With r2SCAN meta-GGA, we obtain for Hg substituting for Ag in AgTa2Sb3 (P-4m2) (1 in 4) (remark: doubtful: it includes the strain energy of another functional's geometry) a substitution energy of 0.12 eV.

Calculations on Pb on the Al site in calcite-type AlBO3 (1 out of 8) with GGA-PBE yield a length of lattice vector a of 4.582 Å, a lattice parameter c of 14.40 Å, an average distance from the dopant site to its 6 nearest neighbors of 2.285 Å and a lattice volume change on a per-atom basis of 7.102 %.

With r2SCAN meta-GGA, we obtain for a neutral Ge vacancy (site 2 of 5) in Ge5Si (P63mc) (36-atom cell, Ge-rich) (remark: doubtful: it includes the strain energy of another functional's geometry) a defect formation enthalpy ΔHf of 3.09 eV.

With HSEsol, we obtain for a freestanding sheet of monoclinic ordered BiSbSe1.5Te1.5 (No. 6) (number of layers: 1) a theoretical energy gap of 1.27 eV.

With GGA-PBEsol, we obtain for Ni on the Pd site in tetragonal IrPdGe (No. 129) (1 out of 8) a near-Fermi-level density of states (DOS, window half-width ≈ 0.4 eV) of 0.705 states/eV per atom.

Calculations on the (11-20) surface of MgZnSe2 (P3m1) (10.4 Å film) with r2SCAN meta-GGA yield an EA of 3.36 eV.

With GGA-PBEsol, we obtain for As on the Te site (next to 3 Sb) in a sheet of BiSbSTe2 (x_As = 12.5%) a theoretical energy gap between occupied and unoccupied states of 0.000 eV.

Measurements on Mg0.25Zn0.75O (alloy, P63mc) find a band gap of 3.83 eV (film, optical absorption). Calculations on monoclinic ordered Mg0.25Zn0.75O (No. 8) with PBE0@PBE yield a theoretical Eg (direct) of 3.880 eV.

Calculations on a neutral Hf vacancy (site 2 of 3) in trigonal Hf3S5Se (No. 156) (36-atom cell, chemical potentials of the pure elements) with DFT-LDA (remark: doubtful: it includes the strain energy of another functional's geometry) yield a defect formation enthalpy ΔHf of 9.34 eV.

With WC, we obtain for the (110) surface of CoPd2Ni (Pmm2) (8.5 Å film) a near-Fermi-level density of states (DOS, window half-width ≈ 0.2 eV) of 1.187 states/eV per atom, a spin polarisation near the Fermi level of -73.47 % and a largest atomic spin magnetic moment of 2.042 Bohr magnetons.

With PW91, we obtain for a neutral Zn vacancy in rocksalt ZnO (32-atom host supercell, O-rich regime) (remark: doubtful: it includes the strain energy of another functional's geometry) a defect formation enthalpy ΔHf of 1.45 eV.

When bulk CuCl (F-43m) is measured, the band gap is 3.4 eV (direct). Calculations on the (110) surface of zinc-blende CuCl (F-43m) (5.6 Å film) with HSE06 hybrid DFT yield a theoretical energy gap of 3.02 eV.

With RPBE, we obtain for a neutral Li interstitial in Lu2NbVO8 (I-4) (24-atom cell) a cell spin magnetic moment of 1 Bohr magnetons and a largest atomic spin magnetic moment of 0.494 Bohr magnetons.

With HSE06 hybrid DFT, we obtain for As on the S site (site 2 of 4) in trigonal ordered In0.25Ga0.75S (No. 156) (1 out of 16) a theoretical max. energy gap near EF of 1.256 eV, a theoretical energy gap between occupied and unoccupied states of 0.078 eV, a cell spin magnetic moment of 0.998 Bohr magnetons and a largest atomic spin magnetic moment of 0.215 Bohr magnetons.

With GGA-PBEsol, we obtain for InAl2GaO6 (R3) a conduction-band effective mass of 0.31 m_e.

With HSE06@PBE, we obtain for tetragonal ordered Ga0.5Al0.5Sb (No. 115) a theoretical energy gap of 0.93 eV.